First-principles data

| Formula | Symmetry | Case | Method | Volume [Å³ per atom] | measured |
|---|---|---|---|---|---|
| Li8PtO6 | R-3, #148 | - | PBEsol | 8.4 | - |
| ZrMg | Pm-3m, #221 | - | WC | 21.3 | - |
| Pb6OTe5 | C2/m | - | SevenNet-0 (machine-learned potential) | 33.4 | - |
| LiSbWO6 | Imma, #74 | - | PET-MAD-S 1.6+D3(BJ) (machine-learned potential) | 14.7 | - |
| ordered CuIn0.5Al0.5O2 | Imm2, #44 | (100)-plane biaxial strain: -3% | PBEsol | 11.4 | - |
| tungsten disulfide (WS2) | R-3m, #166 | - | rev-vdW-DF2 | 17.7 | WS2 (R3m): volume 17.74 Å³/atom (diffraction) |
| Mg2NiCd2Zn | F222, #22 | - | PBEsol | 17.5 | - |
| ordered GaTe0.5Se0.5 | P3m1, #156 | at a pressure of 6 GPa | PBE+D3(BJ) | 23.8 | - |